## orthorhombic PtCo₂PdGe₂ in Amm2, no. 38, under 4.5 GPa
optB86b-vdW results
magnetic moment: 0.00 μB per atom

## C18H12N4 in P-1, at 0.5 GPa
r2SCAN+rVV10 results
remark: doubtful
reciprocal of the direction-averaged inverse hole effective mass: 0.659 mₑ

## tetragonal NbGe₂ in I4/mmm, no. 139, biaxially strained by -0.75% in the (001) plane
HSE06 results
N(E) within ~0.2 eV of EF: 0.246 states/eV per atom
avg. Fermi velocity vF: 8.460 10⁵ m/s
strain energy per atom: 2.327 meV per atom
⟨σ∥⟩ (tension positive): -2.773 GPa

## MnOs6Ga in P-6m2
LDA results
second-order elastic constant C33: 683.1 GPa
second-order elastic constant C44: 132.8 GPa
VRH Poisson's ratio: 0.323
polycrystalline longitudinal elastic wave velocity vl: 5.429 km s⁻¹
S-wave velocity of the polycrystalline material: 2.776 km s⁻¹
ΘD (elastic): 390.8 K

## orthorhombic CTe₂ in Pbcn, no. 60
evGW0@r2SCAN results
calculated min. direct gap: 2.497 eV

## trigonal Ba₂CN₂H₂ in P3̄m1, no. 164
PBEsol results
heat of formation: -0.68 eV atom⁻¹

## TiSiO4 in I41/a, +4.5% uniaxial strain along [110]
DD-r2SCANH results
calculated band gap: 4.09 eV

## orthorhombic Co₄Y₂SiGe in Amm2, no. 38, spins antiparallel between neighbouring (110) planes
PBEsol results
remark: doubtful: a label or description may not fit the structure that was computed
magnetic moment: 0.00 μB per atom

## Ti3Pt2Ni in P21/m
PBEsol results
lowest ω_opt(Γ) (< 0 if imaginary): 58.16 cm⁻¹

## monoclinic Y₆As₂SbBi₃ in C2/m, no. 12
r2SCAN results
distance from antimony to the closest atom in its first coordination shell: 3.057 Å
maximum distance from Sb to its first-shell neighbors: 3.092 Å

## Pb2Sn2AsSb3 in C2, on the lattice of Cd2Sn2AsSb3
vdW-DF2 results
N(E) within ~0.2 eV of EF: 0.278 states/eV per atom

## trigonal Bi₂AcLi₂K in P3̄m1, no. 164
PBEsol results
calculated min. direct gap: 0.920 eV

## hexagonal AlCo₆Rh in P6̄m2, no. 187
r2SCAN results
N(E) within ~0.2 eV of EF: 0.817 states/eV per atom
spin polarization near the Fermi level: -55.17 %
maximum spin magnetic moment on a single atom: 1.778 Bohr magnetons

## Ga8P7Sb in I-42m
TPSS results
calculated band gap: 1.27 eV

## tetragonal RbCl₂ in I4/mmm, no. 139, +3% biaxial strain parallel to (110), zero out-of-plane strain
HSE06 results
mean NN distance: 2.769 Å
distance from chlorine to the closest atom in its first coordination shell: 2.036 Å
maximum distance from Cl to its first-shell neighbors: 2.992 Å

## rhombohedral Au₃Rb₂CsSb₂ in R3̄m, no. 166
PBEsol+D3 results
heat of formation: -0.34 eV atom⁻¹

## cubic IrLaSi in P2₁3, no. 198, under 0.5 GPa
OFR2 results
mean atomic volume: 21.5 Å^3/atom
observed: IrLaSi (P213) at ambient pressure: volume = 21.47 Å³/atom (diffraction)

## tetragonal Al₄InPSb₄ in I4̄, no. 82
PBEsol results
reciprocal of the direction-averaged inverse hole effective mass: 0.198 mₑ

## BaB2O4 in R3c, +2% uniaxial strain along [0001]
PBEsol results
lowest ω_opt(Γ) (< 0 if imaginary): 46.11 cm⁻¹
average high-frequency dielectric constant: 2.848
n∞ (orientational average): 1.688
signed birefringence (nε − nω): -0.136
observed: unstrained BaB2O4 (R3c): refractive index = 1.67 (single crystal); unstrained BaB2O4 (β, R3c): size of the birefringence = 0.11 (single crystal, approximate)

## rhombohedral COTe in R3m, no. 160
PBEsol+D3(BJ) results
average electron effective mass: 1.68 mₑ

## tetragonal ordered Hf₀.₅Zr₀.₅In₃ in P4/mmm, no. 123
PET-MAD-S 1.6 (machine-learned potential) results
S-wave velocity of the polycrystalline material: 2.070 km s⁻¹
ΘD (elastic): 245.0 K

## ScAl3P4S12Se4 in P1
PBEsol results
mean atomic volume: 23.1 Å^3/atom

## tetragonal MgBa₅ in P4/mmm, no. 123
HSE06 results
N(E) within ~0.2 eV of EF: 1.122 states/eV per atom
Voigt–Reuss–Hill shear modulus: 6.63 GPa
Young's modulus (Voigt–Reuss–Hill average): 16.24 GPa
energy difference ΔE with respect to the C2/m phase: -21.05 meV per atom
VRH Poisson's ratio: 0.225
polycrystalline longitudinal elastic wave velocity vl: 2.381 km s⁻¹

## AgCu3Al8 in C222
MACE-MPA-0 (machine-learned potential) results
remark: without LO-TO splitting
ω_max(Γ): 310 cm⁻¹

## ScGe2 in Cmcm, -2.4% biaxial strain in the (001) plane
HISS results
calculated band gap: 0.00 eV
observed: unstrained ScGe2 (Cmcm): band gap = 0 eV (a metal, no gap)

## Mn3Si in P63/mmc, spins parallel
PBEsol results
N(E) within ~0.2 eV of EF: 1.394 states/eV per atom
spin polarization near the Fermi level: 43.29 %
maximum spin magnetic moment on a single atom: 1.249 Bohr magnetons
observed: Mn3Si (DO3, Fm-3m): ordered moment = 1.7 μB (for Mn, B site, neutron diffraction)

## tetragonal Pt₅ScSb in P4/mmm, no. 123, under 4.5 GPa
optB88-vdW results
N(E) within ~0.2 eV of EF: 0.164 states/eV per atom

## Ti2ZnRh5 in I4/mmm
r2SCAN results
mean atomic volume: 14.0 Å^3/atom

## bcc Ar
PET-OMat-S+D3(BJ) (machine-learned potential) results
mean atomic volume: 39.9 Å^3/atom

## Cu3Ni3Sn2 in Pm, +1.2% biaxial strain in the (010) plane
PBEsol+DMFT results
largest screened d-shell local moment in the paramagnetic phase: 0.071 Bohr magnetons
largest instantaneous d-electron local moment: 0.960 Bohr magnetons
QP mass enhancement: 1.288

## ZrSiC2 in P63mc
PBEsol results
average electron effective mass: 0.45 mₑ

## Sr2SBr2 in R-3m
r2SCAN+rVV10 results
second-order elastic constant C13: 11.53 GPa
second-order elastic constant C33: 24.66 GPa
second-order elastic constant C44: 7.59 GPa
VRH Poisson's ratio: 0.271